## Bi2Te3 in No. 166, 2D slab, 3-layer stack
DFT (LDA) results
calculated direct gap E_g,dir: 0.439 eV
experiment: bulk Bi2Te3 (R-3m): smallest direct gap = 0.18 eV

## ordered Mg0.5Zn0.5Cl2 in No. 12, 2D slab, 1 monolayer
DFT (LDA) results
calculated direct gap E_g,dir: 4.402 eV

## Al3AsP2(11-20) slab in No. 156, 7.8 Å slab
DFT (LDA) results
calculated direct gap E_g,dir: 1.379 eV

## 1T-PtSSe, 2D slab, 3-layer stack
vdW-DF-C09 results
remark: doubtful: the gap is so narrow that the bands may be crossed or inverted
calculated direct gap E_g,dir: 0.786 eV

## ilmenite NaSbO3 in R-3, (11-20) surface, 5.3 Å film
HSE06@PBE results
calculated direct gap E_g,dir: 4.061 eV
experiment: bulk NaSbO3 (ilmenite, R-3): band gap = 3.6 eV

## ordered GaTe0.5Se0.5 in No. 160, 2D slab, 2-layer stack
HSE06@PBE results
calculated direct gap E_g,dir: 1.682 eV
experiment: GaTe0.5Se0.5 (alloy, monoclinic, C2/m): band gap = 1.8 eV (nanostructure, photoluminescence)

## GaSb, (110) film, about 11 Å thick
PBE0@PBE results
calculated direct gap E_g,dir: 1.809 eV

## 1T-SSeSn, 2D slab, 5-layer stack
HSEsol results
calculated direct gap E_g,dir: 1.322 eV